Computed values

We ran GGA-PBEsol on PbSi3C2Ge2 in P3m1 and found that its formation energy from the elements is 0.60 eV per atom.
When Lu3CuS3Te2 in P-62m (+3% biaxial strain in the (10-10) plane) is calculated with DFT-LDA, the me* is 0.56 m_e.
When La4AgHgCu2Sb8 in I-42m (-1% uniaxial strain along [001]) is calculated with PET-MAD-S 1.6 (machine-learned potential), the volume per atom is 26.0 Å³ per atom.
When Ca2AuSbS4 in Pmmm (under 1.5 GPa) is calculated with GGA-PBEsol, the length of lattice vector a is 3.933 Å, the b lattice parameter is 5.446 Å, the c-axis length is 7.816 Å, the D_calc is 5.229 g cm⁻³, the average nearest-neighbor distance is 2.719 Å and the avg. NN distance at the Ca site (6 neighbors) is 2.757 Å.
When BaSrTi2O6 in Imm2 is calculated with GGA-PBEsol, the me* is 0.73 m_e.
When Ba3ZrTi2O9 in P4mm (+1.2% uniaxial strain parallel to [100]) is calculated with PET-OMat-S (machine-learned potential), the volume per atom is 14.0 Å³ per atom.
We ran r²SCAN on Na4MoWO8 in F-43m (-1.2% uniaxial strain along [110]) and found that its volume per atom is 13.3 Å³ per atom.
We ran rigid-ion Morse (force field) on ZrTi3O8 in C222 ((010)-plane biaxial strain: +1.5%) and found that its energy difference ΔE with respect to the unstrained lattice is 5.348 meV per atom and its average of the two in-plane principal stresses (tension taken as positive) is 4.688 GPa.
Experimentally, SnO2 (P42/mnm) has a volume of 11.92 Å³/atom (diffraction). When rutile SnO2 in P42/mnm is calculated with PET-MAD-S 1.6 (machine-learned potential), the volume per atom is 12.1 Å³ per atom.
When beta-AlNi ((111)-plane biaxial strain: +1.5%) is calculated with WC, the electronic density of states near the Fermi level (within about 0.2 eV) is 0.434 states/eV per atom and the ⟨vF⟩ is 7.139 10⁵ m/s.
We ran GGA-PBEsol on Zn3Sb2 in Pn-3m (remark: doubtful) and found that its electronic density of states near the Fermi level (within about 0.2 eV) is 0.283 states/eV per atom.
When In2SbAs in I-42d is calculated with GGA-PBE, the volume per atom is 33.4 Å³ per atom.
When a 2D sheet of WSeTe (biaxial strain ε∥ = +1%) is calculated with GGA-PBE, the lowest Γ-point phonon frequency excluding acoustic modes (imaginary reported as negative) is 135.3 cm^-1.
When Ni2Ge in P6_3/mmc (at the lattice parameters of Ni2Si) is calculated with GGA-PBEsol, the electronic density of states near the Fermi level (within about 0.2 eV) is 0.544 states/eV per atom and the max. atomic spin moment ms is 0.000 μB.
We ran MACE-MPA-0 (machine-learned potential) on TaZrSi2 in Pmc2_1 and found that its lowest Γ-point phonon frequency excluding acoustic modes (imaginary reported as negative) is 85.60 cm^-1.
When Rh3Si2 in P-3m1 ((10-10)-plane biaxial strain: -1.5%) is calculated with GGA-PBE, the electronic density of states near the Fermi level (within about 0.2 eV) is 0.235 states/eV per atom.